MoRuN2 [P63/mmc] was studied in WC (remark: doubtful: it includes the strain energy of another functional's geometry), where its ΔH_f equals -0.07 eV/atom.
TiWN2 [P4/mmm] was studied in PET-OMat-S (machine-learned potential), where its cell volume per atom equals 10.0 Å^3/atom.
tetragonal PbSe [I4/mmm] was studied in rev-vdW-DF2, where its calculated VBM–CBM gap equals 0.34 eV. Experimentally, PbSe (cubic, Fm-3m) has a band gap of 0.27 eV (300 K).
Within PET-MAD-S 1.6+D3(BJ) (machine-learned potential), monoclinic HfPtS4 [P2/m] ((100)-plane biaxial strain: +0.75%) is found to have a cell volume per atom of 20.7 Å^3/atom.
cubic MgO [F-43m] was studied in PBEsol+U, where its cell volume per atom equals 12.0 Å^3/atom. Experimentally, MgO (Fm-3m) has a volume of 9.31 Å³/atom (296 K, diffraction).
Within PW91, a sheet of WMoTe4 is found to have a calculated VBM–CBM gap of 1.17 eV.
rhombohedral Al7Te10 [R32] ((10-10)-plane biaxial strain: -0.5%) was studied in PET-OMat-S (machine-learned potential), where its cell volume per atom equals 33.9 Å^3/atom.
β-Ge3N4 [P6_3/m] was studied in MACE-MPA-0 (machine-learned potential) (remark: without LO-TO splitting), where its highest-frequency Γ mode without LO–TO splitting equals 810 cm-1. Measurements on Ge3N4 (Fd-3m) find a highest zone-centre phonon of 854 cm⁻¹ (polycrystal, Raman).